Computed values

## A-lanthana, -0.75% uniaxial strain along [1-100]
DFT-r2SCAN results
volume: 16 Å³/atom
lab value: unstrained La2O3 (Ia-3): volume = 18.62 Å³/atom (diffraction)

## magnesium telluride in F-43m
TM results
volume: 33 Å³/atom
lab value: MgTe (P63mc): volume = 32.42 Å³/atom (diffraction)

## AlB$_2$P$_3$ in P3m1, -0.75% uniaxial strain along [0001]
DFT (LDA) results
volume: 14 Å³/atom

## Pt$_9$Al$_2$Ga in P-3m1
PET-OMat-S (machine-learned potential) results
volume: 15 Å³/atom

## Cs$_3$TaO$_2$S$_2$ in Imm2
r2SCAN+D3(BJ) results
volume: 33 Å³/atom

## Nb$_5$Ge in Cmmm
PET-OMat-S (machine-learned potential) results
volume: 18 Å³/atom

## GaAl$_3$N$_4$ in Amm2, -1.5% biaxial strain in the (001) plane
DFT-r2SCAN results
volume: 11 Å³/atom

## InAlSb$_2$ in Pmn2$_1$
vdW-DF3-opt2 results
volume: 32 Å³/atom

## Ba$_2$ZrSnO$_6$ in Fm-3m
AM05 results
volume: 14 Å³/atom

## K$_2$CdSnCl$_6$ in R-3
DFT-PBEsol results
volume: 29 Å³/atom

## La$_6$BiS$_{12}$ in R-3
HISS results
volume: 27 Å³/atom

## TiW$_2$ in I4/mmm
DFT-PBEsol results
volume: 16 Å³/atom

## Nb$_2$Pd in Fmmm, -1% biaxial strain in the (100) plane
OFR2 results
volume: 16 Å³/atom

## Al$_2$In$_2$N$_2$PAs in Pmm2
HISS results
volume: 17 Å³/atom

## HfV2S2Se3Te in Cm
rVV10 results
volume: 22 Å³/atom

## ZrS in P4/nmm, -1% biaxial strain in the (001) plane
DFT (LDA) results
volume: 17 Å³/atom
lab value: unstrained ZrS (P4/nmm): volume = 19.88 Å³/atom (diffraction)

## RhPdZn$_2$ in P4/mmm
DFT-r2SCAN results
volume: 14 Å³/atom

## Pt$_2$Al$_3$ in I4/mmm
rev-vdW-DF2 results
volume: 15 Å³/atom

## W2MoS3Se3 in Cm
PET-OMAD-S+D3(BJ) (machine-learned potential) results
volume: 18 Å³/atom

## SrB$_2$C$_2$ in I4/mcm
DFT-r2SCAN results
volume: 12 Å³/atom

## Ba$_2$Mn$_4$Pb$_3$Ge in Amm2
MACE-MPA-0 (machine-learned potential) results
remark: not the ground state
volume: 26 Å³/atom

## In$_2$Al$_3$As$_5$ in I-4m2, at 1 GPa
DFT-HSE06 results
volume: 25 Å³/atom

## aluminium phosphide in P4$_2$/mnm, +1% biaxial strain in the (100) plane
rSCAN results
volume: 22 Å³/atom

## SrRuRhSi$_2$ in I-4m2
DFT-PBEsol results
volume: 18 Å³/atom

## Ta4MoW5 in P4/mmm
WC results
volume: 16 Å³/atom

## In$_2$Ge$_2$S$_7$ in C2/m
DFT-r2SCAN results
remark: doubtful: it relaxed to a cell whose proportions differ from the given one's by over 8%
volume: 25 Å³/atom

## InSbSeTe$_2$ in C2/m, +2% uniaxial strain along [010]
rVV10 results
volume: 32 Å³/atom

## ZrNb$_3$C$_4$ in Cmmm
DFT-PBEsol results
volume: 11 Å³/atom

## MnNi$_2$CuN in P4/mmm
MACE-MPA-0 (machine-learned potential) results
remark: not the ground state
volume: 11 Å³/atom

## Pt$_3$Pd$_3$Ge$_2$Si in Amm2
MACE-MPA-0 (machine-learned potential) results
volume: 15 Å³/atom

## Zr$_4$CN$_3$ in R-3m, at 6 GPa
r2SCAN+SOC results
volume: 12 Å³/atom

## Ta$_4$Ni$_5$Ir$_3$ in C2/m
DFT (LDA) results
volume: 13 Å³/atom